Ba3BiI3 [I4132] by r2SCAN+rVV10 -> bulk elastic modulus 15 GPa
LiNi3W4O16 [P-1] by r2SCAN+U -> bulk elastic modulus 144 GPa
LaY3Hf2Ta2N10 [Pm] by DFT (r2SCAN) -> bulk elastic modulus 184 GPa
Na3Ba2AgTe4 [P-3m1] by r2SCAN+rVV10 -> bulk elastic modulus 29 GPa
nickel(II) chromite [Imma] by r2SCAN+U -> bulk elastic modulus 193 GPa [observed: NiCr2O4 (I41/amd): bulk modulus = 183 GPa (powder, 300 K, synchrotron XRD in helium-loaded diamond-anvil cell)]
zinc iodate [Pa-3] by DFT (r2SCAN) -> bulk elastic modulus 40 GPa [observed: Zn(IO3)2 (P21): bulk modulus = 21.6 GPa (powder, high-pressure X-ray diffraction)]
LiYHf5Zr10O30 [P1] by DFT (r2SCAN) -> bulk elastic modulus 186 GPa
AlTi15O32 [Cm] by r2SCAN+U -> bulk elastic modulus 192 GPa
LiCuSi2B12 [Cc] by DFT (r2SCAN) -> bulk elastic modulus 180 GPa
CsSn7Se8S6 [P-3] by r2SCAN+rVV10 -> bulk elastic modulus 17 GPa
CaZn2Sc11S10 [P4/nmm] by DFT (r2SCAN) -> bulk elastic modulus 93 GPa
La2Ti3O9 [Cm] by DFT (r2SCAN) -> bulk elastic modulus 185 GPa
MgAs4 [P4_12_12] by r2SCAN+rVV10 -> bulk elastic modulus 51 GPa
Bi6CuHf6S19Cl5 [P2_1/m] by r2SCAN+rVV10 -> bulk elastic modulus 32 GPa
Cs2Cu2TiGeO6 [Cm] by r2SCAN+rVV10 -> bulk elastic modulus 29 GPa
Li3Ga3As4O12 [I-43d] by DFT (r2SCAN) -> bulk elastic modulus 51 GPa
ThP2O7 [Pa-3] by DFT (r2SCAN) -> bulk elastic modulus 114 GPa
Mg2Zr3N5 [I4/mmm] by DFT-PBEsol -> bulk elastic modulus 225 GPa
PbSn2O4 [P4_2/mbc] by DFT (r2SCAN) -> bulk elastic modulus 52 GPa
V4Rh16Zn19Ge [Pm] by DFT (r2SCAN) -> bulk elastic modulus 176 GPa
Mg2Pt4Si [P4/mmm] by DFT (r2SCAN) -> bulk elastic modulus 171 GPa
Cs4In3AlSi2P8 [P222] by r2SCAN+rVV10 -> bulk elastic modulus 33 GPa
Rb6K2Na3InAl4F24 [R3m] by DFT (r2SCAN) -> bulk elastic modulus 48 GPa
Ta9C2N7 [R-3m] by DFT (r2SCAN) -> bulk elastic modulus 352 GPa
vanadium(IV) sulfide [P6_3/mmc] by r2SCAN+rVV10 -> bulk elastic modulus 44 GPa
BiAlO3 [R-3] by DFT (r2SCAN) -> bulk elastic modulus 37 GPa
Zr2SnN [P6_3/mmc] by DFT (r2SCAN) -> bulk elastic modulus 148 GPa
BaRh2Sb2 [C2/c] by r2SCAN+rVV10 -> bulk elastic modulus 63 GPa
Na2CaMo6Se8 [P1] by DFT (r2SCAN) -> bulk elastic modulus 39 GPa
V3F14 [P2_1/c] by r2SCAN+rVV10 -> bulk elastic modulus 16 GPa
pseudobrookite Sc2TiO5 by DFT (r2SCAN) -> bulk elastic modulus 176 GPa
AsO2F [Cc] by r2SCAN+rVV10 -> bulk elastic modulus 64 GPa